First-principles data

An atomically thin sheet of BrISr was studied in PBE+D3(BJ) (remark: doubtful), where its ionization potential (IP) equals 6.99 eV.

tetragonal O3PbSn (No. 87) was studied in PBE, where its formation energy per atom equals -1.36 eV/atom.

Within HSE06@PBE, orthorhombic GeS (No. 62) ((100)-plane biaxial strain: +2.4%) is found to have a calculated E_g^dir of 2.091 eV. Measurements on unstrained GeS (Pnma) find a smallest direct gap of 1.6 eV (single crystal, room-temperature absorption).

hexagonal Nd2NiSi3 (No. 187) was studied in r2SCAN, where its calculated bandgap energy equals 0.00 eV.

Within r2SCAN, monoclinic CeNa2Se4Y (No. 12) is found to have a total magnetic moment per atom of 0.12 Bohr magnetons per atom.

Within PBEsol, Na3As-type Li3P ((11-20)-plane biaxial strain: +1%) is found to have a volume per atom of 14.7 Å³/atom. In experiments on unstrained Li3P (P63/mmc), the volume is 14.63 Å³/atom (167 K, diffraction).

cubic Al4MgO8Zn (No. 216) ((111)-plane biaxial strain: -2%) was studied in rigid-ion Morse (force field), where its volume per atom equals 9.1 Å³/atom.

Within PBE, monoclinic AlO3Y (No. 12) is found to have an average first-shell bond length around the Y site of 2.277 angstrom.

rhombohedral Cd2O6SnTi (No. 146) ((0001)-plane biaxial strain: +2%) was studied in PET-OMAD-S (machine-learned potential), where its E_strain equals 9.084 meV atom⁻¹ and its avg. in-plane stress (+ = tension) equals 5.763 GPa.

2H-GeSi was studied in r2SCAN, where its volume per atom equals 21.3 Å³/atom.

Hf2WTi2N5 (Imm2) was studied in MACE-MPA-0 (machine-learned potential), where its volume per atom equals 10.7 Å³/atom.

Within LDA, cubic InLi2Sn (No. 225) (under 6 GPa pressure) is found to have a volume per atom of 16.5 Å³/atom.

C15 Pt2Sr (lattice fixed to that of BaPt2) was studied in PBEsol, where its average distance from each atom to its closest neighbor equals 2.951 angstrom and its avg. NN distance at the Sr site (16 neighbors) equals 3.308 angstrom.

Within PBE, monoclinic Ag4Br5Na (No. 12) ((001)-plane biaxial strain: +2.4%) is found to have a volume per atom of 25.9 Å³/atom.

tetragonal In3N7Sc3Y (No. 107) was studied in PBEsol, where its calculated E_g^dir equals 0.165 eV.

Within LDA, MoSSe (P3m1) is found to have a volume per atom of 17.9 Å³/atom.

La2AlRuO6 (R-3) was studied in PBE, where its total magnetic moment per atom equals 0.10 Bohr magnetons per atom.

trigonal Mo2STe3 (No. 164) was studied in rev-vdW-DF2 (remark: doubtful: the gap is so narrow that the bands may be crossed or inverted), where its calculated bandgap energy equals 0.07 eV.

monoclinic Cu3Ni2 (No. 12) ((100)-plane biaxial strain: +1.5%) was studied in PBEsol, where its E_strain equals 4.312 meV atom⁻¹ and its avg. in-plane stress (+ = tension) equals 4.357 GPa.

Within PBE, monoclinic GeO7Sc2Si (No. 8) (lattice fixed to that of In2GeSiO7) is found to have an average electron effective mass of 2.42 mₑ.

Within r2SCAN, TiTa2W2C5 (Imm2) is found to have a formation energy per atom of -0.45 eV/atom.

Within RPBE, hexagonal N2S2Sc2Zr (No. 187) (lattice fixed to that of Lu2ZrN2S2) is found to have a calculated E_g^dir of 0.868 eV.

trigonal CdO6Zn5 (No. 156) was studied in PBE, where its unit-cell edge length a equals 3.323 angstrom, its c equals 16.32 angstrom, its density ρ equals 5.696 g cm⁻³ and its average distance from each atom to its closest neighbor equals 2.008 angstrom.

cubic Co (No. 229) was studied in PBEsol, where its density of states within about 0.2 eV of the Fermi energy equals 1.480 states/eV per atom, its ⟨v_F⟩ equals 3.204 10⁵ m/s, its spin polarization around the Fermi energy equals -79.84 % and its highest spin moment of any atom equals 1.750 Bohr magnetons. Experimentally, Co (Im-3m) has an ordered moment of 1.7 μB (film, for Co).

Within PET-OMat-S (machine-learned potential), trigonal C2Ge2Si3Zr (No. 156) is found to have a volume per atom of 17.3 Å³/atom.

A sheet of VS2 was studied in r2SCAN, where its WF equals 5.61 eV.

Within SCAN, WSiO4 (Pnc2) is found to have a density of states within about 0.4 eV of the Fermi energy of 0.319 states/eV per atom.

Within PET-MAD-S 1.6 (machine-learned potential), HfTaN2 (P-6m2) (at 2 GPa) is found to have a volume per atom of 10.9 Å³/atom.

Within r2SCAN, trigonal Pb4S2SeTe (No. 156) is found to have an average electron effective mass of 0.24 mₑ.

A sheet of ZrPtS2Se2 (+0.75% uniaxial strain in its plane, at right angles to a shortest lattice vector) was studied in GFN1-xTB (tight binding), where its hole eff. mass (directional harmonic avg.) equals 2.683 mₑ, its E_strain equals 0.189 meV atom⁻¹ and its 2D uniaxial stress σ (positive in tension) equals 0.220 N/m.

Within PBEsol, Cr3SiP (P-421m) is found to have a formation energy per atom of 0.05 eV/atom.

Sc2InGa2N5 (R-3m) (on the lattice of Sc2InAl2N5) was studied in PBE, where its calculated E_g^dir equals 2.170 eV.